Simulation summary

Calculations on MgV4Co5 (P4/mmm) with r²SCAN yield a volume of 12.4 A^3/atom. Calculations on trigonal Ti2N2O (P-3m1) with TM yield a volume of 10.0 A^3/atom. Calculations on HgAl4As4S (R3m) with PET-OMAD-S (machine-learned potential) yield a modulus of rigidity (Hill average) of 31.83 GPa, an E_VRH of 82.25 GPa, a C11 of 112.6 GPa, a C12 of 43.23 GPa, a C13 of 38.39 GPa and a C33 of 128.4 GPa. Calculations on tetragonal Al2Y6CN (P4/mmm) with HSE06 (remark: doubtful: it includes the strain energy of another functional's geometry) yield a formation energy of -0.83 eV/atom. Calculations on tetragonal In5CN4 (I4/m) ((110) biaxial strain, ε = +2.25%) with PBEsol yield a calculated band gap E_g of 0.00 eV. Calculations on tetragonal Cs2MgSnTe4 (cesium magnesium tin telluride) (I-42m) with r²SCAN yield a formation energy of -0.95 eV/atom. Calculations on Ca2ScO3F (P4/nmm) (on the lattice of Sr2ScO3F) with LDA yield a calculated band gap E_g of 2.83 eV. Calculations on tetragonal Ag2CuInS4 (silver copper indium sulfide) (I-42m) ((001) biaxial strain, ε = -0.8%) with r²SCAN-L (remark: doubtful: the average over energy may be far from the value at the Fermi level itself, and can even change the other way) yield a density of states within about 0.2 eV of the Fermi energy of 0.723 states/eV per atom. With r²SCAN+D3(BJ), we obtain for tetragonal Sn4O4TeS3 (I4mm) a volume of 17.0 A^3/atom. With PET-OMat-S+D3(BJ) (machine-learned potential), we obtain for monoclinic SnHgCu2SSe3 (Cm) (-1% strain applied along the [001] axis) a volume of 23.4 A^3/atom. Calculations on tetragonal ordered Hf0.5Zr0.5TiFeRu (P-4m2) with SevenNet-l3i5 (machine-learned potential) yield a wavenumber of the lowest-lying optical phonon at the Brillouin zone centre (negative if imaginary) of 85.56 cm⁻¹. Calculations on orthorhombic Fe-Ir-Pd-Ni compound Fe3Ir2PdNi6 (Pmm2) (at the lattice parameters of Fe3Co2PdNi6) with TM yield a magnetic moment per atom of 1.09 μB per atom. Calculations on monoclinic Sr2UCu2S5 (strontium uranium copper sulfide) (C2/m) with HSE06 yield a highest spin moment of any atom of 2.051 μB. With PBEsol, we obtain for Sr2Sc2O5 (P4/mmm) (on the lattice of Sr2Lu2O5) an electron effective mass of 0.77 m_e. Calculations on tetragonal ordered Ba0.25Sr0.75ZrO3 (P-42m) ((001) biaxial strain, ε = +1%) with PBEsol (remark: doubtful) yield a hole effective mass m_h* harmonically averaged over directions of 3.007 m_e. Calculations on TiAgPtAl (I-4m2) with r²SCAN yield a volume of 15.6 A^3/atom. Calculations on orthorhombic SiSe2 (silicon diselenide) (Ibam) (at 4 gigapascals) with LAK yield a strong-absorption onset (α = 10 μm⁻¹) of 3.515 eV, a reflectance R at λ = 589 nm of 20.36 %, a refractive index at 589 nm of 2.645, an optical constant k at λ = 589 nm of 0.000, a refractive index at 193 nm of 3.057 and an optical constant k at λ = 193 nm of 1.740. Calculations on Nb4Cu3 (P6/mmm) with LDA yield a calculated band gap E_g of 0.00 eV. With HSE06, we obtain for tetragonal ordered Si0.5Ge0.5S2 (I-4) ((100) biaxial strain, ε = -3%) an electron effective mass of 0.91 m_e. When MgMn2O4 (I41/amd) is measured, the volume is 10.88 Å³/atom (diffraction). Calculations on rhombohedral MgMn2O4 (magnesium manganite) (R3m) with r²SCAN (remark: not the ground state) yield a volume of 10.6 A^3/atom. With r²SCAN, we obtain for rhombohedral Pt-Cu-Al compound PtCu3Al3 (R3m) a D_calc of 8.117 g/cc, a ⟨d_NN⟩ of 2.575 angstrom, a lattice parameter along the a axis of 2.784 angstrom, a length of lattice vector c of 42.68 angstrom and a Pt-site bond length averaged over the 12 nearest neighbours of 2.712 angstrom. Calculations on trigonal PbSi5Ge6 (P3m1) with HSE06 yield a calculated band gap E_g of 0.00 eV. Calculations on monoclinic Fe-Ni compound Fe7Ni (P2/m) with EAM (force field) (remark: without LO-TO splitting) yield a highest Γ-point phonon frequency of 316 cm⁻¹. With r²SCAN, we obtain for CrNi6Sn (P4/mmm) (-1% uniaxial strain along [001]) a calculated band gap E_g of 0.00 eV. Calculations on CoMn3 (P4/nmm) with PET-OMat-S (machine-learned potential) yield a wavenumber of the lowest-lying optical phonon at the Brillouin zone centre (negative if imaginary) of 96.69 cm⁻¹. Calculations on rhombohedral Nb-W-Ag-Cu compound Nb4W2AgCu (R-3m) with PBEsol yield a density of states within about 0.2 eV of the Fermi energy of 0.901 states/eV per atom, a modulus of rigidity (Hill average) of 43.12 GPa, an E_VRH of 121.0 GPa, a C11 of 281.9 GPa, a C12 of 180.7 GPa and a C13 of 161.1 GPa. Calculations on orthorhombic Lu-Zr-In compound LuZr4In (Cmmm) with r²SCAN+SOC yield a density of states within about 0.2 eV of the Fermi energy of 1.014 states/eV per atom. With r²SCAN+D3(BJ), we obtain for monoclinic P3AsS6 (P21/m) a hole effective mass m_h* harmonically averaged over directions of 0.470 m_e. Calculations on orthorhombic Co-Pt-Ni compound Co2Pt2Ni (Imm2) with PBEsol yield a density of states within about 0.2 eV of the Fermi energy of 1.128 states/eV per atom, a spin polarization P close to the Fermi level of -59.61 % and a highest spin moment of any atom of 1.795 μB. With PBEsol+DMFT, we obtain for tetragonal ScMnFe2C (scandium manganese iron carbide) (P4/mmm) a calculated band gap E_g of 0.00 eV. Calculations on rhombohedral ordered InP0.5As0.5 (R-3m) with r²SCAN yield a D_calc of 5.078 g/cc, a ⟨d_NN⟩ of 2.477 angstrom, a lattice parameter along the a axis of 4.236 angstrom, a length of lattice vector c of 42.37 angstrom and an In-site bond length averaged over the 4 nearest neighbours of 2.674 angstrom. With PBEsol+SOC, we obtain for alpha-UB2C a density of states within about 0.2 eV of the Fermi energy of 1.327 states/eV per atom.